First-principles data

* TaNbC₂ (space group Fd3̄m): SevenNet-0 (machine-learned potential) V/N 11 Å3/atom
* α-quartz SiO₂ (space group P3₂21), at p = 4.5 GPa: non-SCC DFTB (tight binding) V/N 11 Å3/atom; vs experimental value: SiO2 (P3121) at ambient pressure: volume 12.62 Å³/atom (diffraction)
* ScN (space group Fm3̄m), at the lattice parameters of TiN: LDA polycrystalline Poisson's ratio ν (Hill average) 0.263, isotropic aggregate V_P 12.11 km s⁻¹, v_t (polycrystal) 6.869 km s⁻¹, elastic-constant Debye temperature T_D 1090 K; vs experimental value: unstrained ScN (Fm-3m): Debye temperature 721 K
* fcc Fe: AM05 (remark: not the ground state) DOS near E_F (about ±0.2 eV) 1.620 states/eV per atom, Fermi-surface average of v_F 3.774 10⁵ m/s, largest atomic spin magnetic moment 0.000 μB; vs experimental value: ordered moment 0.7 μB (fcc, for Fe, metastable fcc phase)
* Sn2GeSiO8 (space group Cmm2), +1% biaxial strain in the (001) plane: rigid-ion Morse (force field) strain energy E_s 2.916 meV atom⁻¹, average in-plane stress (σ_xx + σ_yy)/2 (tensile > 0) 4.412 GPa
* Ni (space group Fm-3m): AM05 V/N 10 Å3/atom; vs experimental value: volume 10.94 Å³/atom (293 K, diffraction)
* Hf5NbN6 (space group C2/m): MACE-MPA-0 (machine-learned potential) V/N 12 Å3/atom
* CsCl-type AlRu: PBE density 7.851 g cm⁻³, average nearest-neighbor distance 2.601 Å, unit-cell edge length a 3.003 Å, ⟨d⟩ from the Al site to its 8 NNs 2.601 Å; vs experimental value: density 7.87 g/cm³ (CsCl type (B2), theoretical density), a = 2.992 Å (quoted from Fleischer et al.)
* TiRh₂Al (space group P4/mmm): LDA formation energy from the elements -1.0 eV atom⁻¹
* Li₄ScNbN₄ (space group P2/m), uniaxial strain ∥ [100]: -3%: PBE reciprocal of the direction-averaged inverse hole effective mass 0.463 m_0
* vacancy-ordered double perovskite Cs₂SnCl₆: PET-OMAD-S (machine-learned potential) V/N 31 Å3/atom; vs experimental value: volume 30.97 Å³/atom (diffraction)
* ZrPCl (space group P3m1), (0001) plane strained biaxially by -2.4%: LDA calculated bandgap 1.4 eV
* BaMnO₃ (space group P6₃mc): LDA+U (remark: not the ground state) largest atomic spin magnetic moment 2.952 μB; vs experimental value: BaMnO3 (hexagonal, P63/mmc): ordered moment 3 μB (for Mn, 1.8 K)
* In₃Ga₄P₇ (space group R3m), (0001) plane strained biaxially by -1.5%: PBEsol unit-cell edge length a 3.916 Å, c-axis length 69.03 Å, density 4.566 g cm⁻³, average nearest-neighbor distance 2.389 Å, shortest P–neighbor distance in the first coordination shell 2.341 Å, longest P–neighbour distance in the first coordination sphere 2.536 Å
* FeNi (space group P4/mmm), at the lattice parameters of FePd: SCAN DOS near E_F (about ±0.2 eV) 0.901 states/eV per atom, Fermi-surface average of v_F 4.073 10⁵ m/s, spin polarisation of the electronic states near the Fermi level -64.92 %, largest atomic spin magnetic moment 3.173 μB; vs experimental value: unstrained FeNi (alloy, Fm-3m): ordered moment 2.6 μB (for Fe, neutron diffuse scattering)
* BaPtSb (space group P-6m2): PBEsol (remark: doubtful) Fermi-surface average of v_F 4.239 10⁵ m/s
* LiLa2FeO6 (space group R-3), +2.4% biaxial strain in the (0001) plane: CHGNet 0.3.0 (machine-learned potential) V/N 12 Å3/atom
* trigonal Ti₂C (space group R3̄m), (101̄0) plane strained biaxially by -0.5%: GFN1-xTB (tight binding) strain energy E_s 0.561 meV atom⁻¹, average in-plane stress (σ_xx + σ_yy)/2 (tensile > 0) -1.782 GPa
* GeSi₂ (space group Cm), under biaxial strain of +1.5% in the (001) plane, other dimensions fixed: GFN1-xTB (tight binding) calculated lowest direct bandgap 0.471 eV
* TaCo₂Al (space group P4/mmm): r2SCAN DOS near E_F (about ±0.2 eV) 0.348 states/eV per atom, Fermi-surface average of v_F 4.164 10⁵ m/s, spin polarisation of the electronic states near the Fermi level 90.15 %, G_H 107.5 GPa, modulus of elasticity (Hill average) 274.1 GPa, single-crystal elastic constant C11 356.7 GPa
* Nb₃MoSe₈ (space group Pmm2), (010) plane strained biaxially by +1.5%: rev-vdW-DF2 unit-cell edge length a 3.468 Å, lattice constant b 12.68 Å, c-axis length 6.011 Å, density 6.322 g cm⁻³, average nearest-neighbor distance 2.591 Å, shortest Mo–neighbor distance in the first coordination shell 2.566 Å
* KAuSeO₆ (space group P312): PBE formation energy from the elements -0.6 eV atom⁻¹
* VW2MoSi8 (space group P2/m), -1% biaxial strain in the (010) plane: WC DOS near E_F (about ±0.4 eV) 0.243 states/eV per atom
* HfS₂, two-dimensional crystal, uniaxial ΔL/L_0 = +1.5% along the in-plane direction orthogonal to a shortest lattice vector: PBEsol strain energy E_s 1.710 meV atom⁻¹, uniaxial stress (tension positive) 1.185 N/m